Simulation summary

According to N12, TiMo2Ru (space group F-43m) (at 9 GPa) has a V/N of 14 Å³/atom. According to rMS-RPBEl, Lu₃O₄Br (space group P4/mmm) has a V/N of 17 Å³/atom. According to HISS, the Sr-Rh-Ga compound SrRhGa (space group P4/nmm) ((001) biaxial strain, ε = -1.5%) has a V/N of 24 Å³/atom. According to SCAN, Ru₂W₃C₂N₃ (space group P-6m2) has a V/N of 10 Å³/atom. At the LDA level, Ba₂TeCl₂ (space group P-3m1) shows a V/N of 34 Å³/atom. According to HISS, CoPdNi4 (space group P3m1) (+1.2% uniaxial strain along [11-20]) (remark: doubtful: the cell isn't fully relaxed) has a V/N of 13 Å³/atom. At the vdW-DF3-opt2 level, the Ti-Ir-Ag compound Ti₄IrAg (space group P4/mmm) (at 8 GPa) shows a V/N of 15 Å³/atom. According to r2SCAN, TaNb (space group P21/m) has a V/N of 18 Å³/atom. At the PET-OMAD-S (machine-learned potential) level, Nb3MoW (space group Cmcm) shows a V/N of 17 Å³/atom. According to PET-OMat-S (machine-learned potential), the Y-Sc-Ag compound YScAg₂ (space group Fm-3m) has a V/N of 22 Å³/atom. At the B3PW91 level, the cesium sodium zinc phosphide CsNaZn₂P₂ (space group P4mm) shows a V/N of 25 Å³/atom. At the SevenNet-l3i5 (machine-learned potential) level, the Sc-Co-Ni compound Sc₅Co₄Ni (space group P4/mmm) (uniaxial [100] strain of +2.4%) shows a V/N of 15 Å³/atom. At the r2SCAN+D3(BJ) level, NiAs-type MgSe (space group P6₃/mmc) ((0001) biaxial strain, ε = -0.75%) shows a V/N of 20 Å³/atom. According to SevenNet-l3i5 (machine-learned potential), In₇NSb₆ (space group R3m) has a V/N of 33 Å³/atom. According to r2SCAN+SOC, the niobium molybdenum carbide NbMo₂C₂ (space group R-3m) has a V/N of 12 Å³/atom. At the PBEsol level, CV₂ (space group P-3m1) shows a V/N of 11 Å³/atom. As measured, CV2 (Pbcn) has a volume of 10.99 Å³/atom (diffraction).